Simulation summary

Ba3GeS5 [Pnma, No. 62] by HSEsol => cell parameter a 11.900 angstrom, lattice constant b 9.493 angstrom, c-axis length 8.543 angstrom [lab value: a = 12.053, b = 9.55, c = 8.598 Å (296 K, diffraction, on the paper's own axes)]
indium monobromide [Cmcm, No. 63] by r2SCAN+D4 => cell parameter a 4.548 angstrom, lattice constant b 12.289 angstrom, c-axis length 4.539 angstrom [lab value: a = 4.46, b = 12.39, c = 4.73 Å (diffraction, on the paper's own axes)]
trizinc diarsenide [P4_2/nmc, No. 137] by BEEF-vdW => cell parameter a 8.524 angstrom, c-axis length 12.026 angstrom [lab value: a = 8.316, c = 11.76 Å (Zn3P2 type)]
rock-salt strontium monotelluride [Fm-3m, No. 225] by SCAN => cell parameter a 6.671 angstrom [lab value: a = 6.659 Å (powder, X-ray diffraction)]
Cs2CuNbSe4 [Fddd, No. 70] by r2SCANh => cell parameter a 5.800 angstrom, lattice constant b 14.749 angstrom, c-axis length 25.770 angstrom [lab value: a = 5.804, b = 14.486, c = 25.418 Å (293 K, X-ray diffraction, on the paper's own axes)]
orthorhombic silver(I) sulfate [Fddd, No. 70] by PBE => cell parameter a 5.687 angstrom, lattice constant b 11.837 angstrom, c-axis length 12.264 angstrom [lab value: a = 5.796, b = 10.224, c = 12.667 Å (diffraction, on the paper's own axes)]
NdIr2 [Fd-3m] by RPBE => cell parameter a 7.736 angstrom [lab value: a = 7.605 Å (diffraction)]
YAP (yttrium monoaluminate) by SCAN => cell parameter a 5.318 angstrom, lattice constant b 7.363 angstrom, c-axis length 5.172 angstrom [lab value: a = 5.32 Å (powder XRD, on the paper's own axes)]
rhodium triantimonide [Im-3, No. 204] by r2SCAN => cell parameter a 9.314 angstrom [lab value: a = 9.232 Å (skutterudite, 298 K)]
ZrSeS [P3m1, No. 156] by MS2 => cell parameter a 3.730 angstrom, c-axis length 6.379 angstrom
SmRh2 [Fd-3m, No. 227] by MS2 => cell parameter a 7.503 angstrom [lab value: a = 7.537 Å (powder X-ray diffraction at room temperature)]
orthorhombic copper(II) telluride by AM05 => cell parameter a 3.190 angstrom, lattice constant b 3.944 angstrom, c-axis length 7.577 angstrom [lab value: a = 3.154, b = 4.093, c = 6.962 Å (vulcanite, orthorhombic Pmmn, on the paper's own axes)]
rhombohedral elemental antimony by revPBE+D3 => cell parameter a 4.293 angstrom, c-axis length 10.823 angstrom [lab value: a = 4.307, c = 11.273 Å (rhombohedral, hexagonal axes)]
rhenium tetraboride [P6_3/mmc, No. 194] by r2SCAN => cell parameter a 2.929 angstrom, c-axis length 10.779 angstrom [lab value: a = 2.93, c = 10.815 Å (hexagonal, puckered boron layers linked by B2 dumbbells, 300 K, synchrotron powder XRD)]
skutterudite CeOs4P12 by r2SCAN => cell parameter a 8.087 angstrom [lab value: a = 8.063 Å (X-ray diffraction)]
1T-ZrSe2 [P-3m1] by r2SCAN+D3 => cell parameter a 3.785 angstrom, c-axis length 6.171 angstrom [lab value: a = 3.79, c = 6.18 Å (CdI2 type)]
GdIn3 [Pm-3m, No. 221] by r2SCAN => cell parameter a 4.632 angstrom [lab value: a = 4.606 Å (powder, 297 K, X-ray diffraction)]
rock-salt barium monotelluride by LAK => cell parameter a 7.154 angstrom [lab value: a = 7.004 Å (cubic, 298 K)]
LuNiSi3 [Cmmm, No. 65] by r2SCAN0 => cell parameter a 3.863 angstrom, lattice constant b 20.669 angstrom, c-axis length 3.872 angstrom
skutterudite iridium triarsenide by vdW-DF3-opt2 => cell parameter a 8.545 angstrom [lab value: a = 8.467 Å (skutterudite, 298 K)]
orthorhombic zinc monoantimonide by HSE06 => cell parameter a 6.214 angstrom, lattice constant b 7.783 angstrom, c-axis length 8.169 angstrom [lab value: a = 6.205, b = 7.746, c = 8.103 Å (orthorhombic ZnSb, 300 K, powder XRD, on the paper's own axes)]
CuP2 [P21/c] by r2SCANh => cell parameter a 5.770 angstrom, lattice constant b 4.791 angstrom, c-axis length 7.513 angstrom, angle between the a and c axes 112.46 deg [lab value: a = 5.8, b = 4.806, c = 7.526 Å (X-ray diffraction, on the paper's own axes)]
strontium boride [Pm-3m, No. 221] by AM05 => cell parameter a 4.174 angstrom [lab value: a = 4.2 Å (CaB6 type (D21))]
spinel cadmium dichromium tetraoxide by r2SCAN => cell parameter a 8.610 angstrom [lab value: a = 8.567 Å (spinel)]